## Gd7Fe4InGe12 (P4/m)
PBE+U results
volume: 19.7 Å³/atom

## cubic tungsten trisulphide (Pm-3m, cubic)
DFT-PBE results
volume: 25.5 Å³/atom

## fluorite calcium fluoride, +1.2% biaxial strain in the (001) plane
PET-OMat-S+D3(BJ) (machine-learned potential) results
volume: 13.9 Å³/atom
experimental value: unstrained CaF2 (Fm-3m): volume = 13.59 Å³/atom (298 K, diffraction)

## orthorhombic Ni2GeSi (Pmc21, orthorhombic), +1.2% biaxial strain in the (001) plane
rev-vdW-DF2 results
volume: 13.1 Å³/atom

## rhombohedral Ti3Hf2C2N3 (R3m, rhombohedral), -2.4% biaxial strain in the (0001) plane
PET-OMat-S (machine-learned potential) results
volume: 10.4 Å³/atom

## WMoS2Se2 (P3m1)
PBE+D3(BJ) results
volume: 18.5 Å³/atom

## hexagonal Ni2AsSb (P-6m2, hexagonal)
optB88-vdW results
remark: doubtful: the cell isn't fully relaxed
volume: 16.6 Å³/atom

## monoclinic LaLuAl2O6 (P21/c, monoclinic)
DFT-r2SCAN results
volume: 12.9 Å³/atom

## cubic Er3Ni6Si2 (Im-3m, cubic)
DFT-PBE results
volume: 15.0 Å³/atom

## trigonal NbMoN2 (P-3m1, trigonal)
DFT-PBE results
volume: 10.5 Å³/atom

## monoclinic HfTiV2Si4 (Pm, monoclinic)
DFT-PBEsol results
volume: 14.3 Å³/atom

## cubic ErVO3 (Pm-3m, cubic)
DFT-PBEsol results
volume: 10.7 Å³/atom

## rhombohedral Cd2SSe (R3m, rhombohedral)
MACE-MPA-0 (machine-learned potential) results
volume: 28.2 Å³/atom

## ω-tantalum metal (P6/mmm, hexagonal)
EAM (force field) results
volume: 17.4 Å³/atom
experimental value: Ta (P-421m): volume = 18.34 Å³/atom (diffraction)

## monoclinic HfTi3Si4 (P21/m, monoclinic), -2.25% uniaxial strain along [100]
DFT-PBE results
volume: 15.3 Å³/atom

## orthorhombic KCoMnF6 (Imma, orthorhombic)
PBE+U results
volume: 15.9 Å³/atom

## hexagonal CuCd4As3 (P-6m2, hexagonal)
PET-OMat-S (machine-learned potential) results
volume: 23.0 Å³/atom

## rhombohedral PbBi2TiO6 (R3, rhombohedral)
MACE-MPA-0+D3(BJ) (machine-learned potential) results
volume: 15.1 Å³/atom

## cubic SiC7 (P-43m, cubic), +1% biaxial strain in the (001) plane
DFT-PBE results
volume: 7.0 Å³/atom

## trigonal PbZnSe2 (P3m1, trigonal)
DFT-PBEsol results
volume: 23.0 Å³/atom

## Ge2HfZrO6 (R3m), at 6 GPa
DFT-PBE results
volume: 13.8 Å³/atom

## Li2NbBiO6 (R-3), +1.5% biaxial strain in the (0001) plane
SevenNet-0 (machine-learned potential) results
volume: 12.0 Å³/atom

## monoclinic AuAlCl4 (C2/m, monoclinic)
PBEsol+D3 results
volume: 20.8 Å³/atom

## rhombohedral RuCo3GeSi3 (R3, rhombohedral), -1.5% biaxial strain in the (0001) plane
PET-OMat-S (machine-learned potential) results
volume: 11.7 Å³/atom